Simulation summary

Crystal & Symmetry & Case & Functional & Remark & Top optical phonon [cm⁻¹] & experimental value \\
\hline
Pb3S2Se & C2/c & -0.8% biaxial strain in the (001) plane & r²SCAN & without LO-TO splitting & 212 & - \\
Ca$_6$Mg$_2$N & Fm$\bar{3}$m & - & PET-OMAD-S (machine-learned potential) & without LO-TO splitting & 345 & - \\
In$_3$AlN$_2$SbP & Cm & - & r²SCAN & without LO-TO splitting & 661 & - \\
InGaAlAs$_3$ & Cm & - & GGA-PBEsol & without LO-TO splitting & 347 & - \\
barium titanium nitride (BaTiN2) & #122 & - & PET-MAD-S 1.6 (machine-learned potential) & without LO-TO splitting & 821 & - \\
Sc$_3$Zr$_2$TiCo$_6$ & Cmmm & - & GGA-PBEsol & without LO-TO splitting & 293 & - \\
L12 Pt$_3$Al & - & (110) in-plane biaxial strain of -1.6% & r²SCAN & without LO-TO splitting & 232 & - \\
chalcopyrite cadmium silicon phosphide & - & - & r²SCAN & without LO-TO splitting & 477 & - \\
L12 Fe$_3$Ge & - & (001) in-plane biaxial strain of +1.6% & r²SCAN & without LO-TO splitting & 299 & - \\
In$_3$Al$_2$P$_2$Sb$_3$ & R3m & (0001) in-plane biaxial strain of -3% & GAM & without LO-TO splitting & 407 & - \\
β-germanium nitride & P6$_3$/m & ε$_{biax}$ = -3% in the (10$\bar{1}$0) plane, all other strains zero & r²SCAN & without LO-TO splitting & 991 & unstrained Ge3N4 (Fd-3m): highest zone-centre phonon 856 cm⁻¹ (powder, Raman spectroscopy) \\
KCdTlCl6 & P312 & - & PET-MAD-S 1.6 (machine-learned potential) & without LO-TO splitting & 237 & - \\
SnSi$_3$Ge$_6$ & Cm & at 8 GPa & GGA-PBEsol & without LO-TO splitting & 438 & - \\
TiPSe & Immm & same cell size and shape as ZrPSe & PET-OMat-S (machine-learned potential) & without LO-TO splitting & 402 & - \\
gallium monochloride (GaCl) & Cmcm & ε = +1.6% along [001], all other strain components zero & optB88-vdW & doubtful: the pseudopotential, basis or grid may have caused an error; without LO-TO splitting & 307 & - \\
KTl2InBr4 & P2/m & -2.4% biaxial strain in the (100) plane, other dimensions held & GGA-PBEsol & without LO-TO splitting & 132 & - \\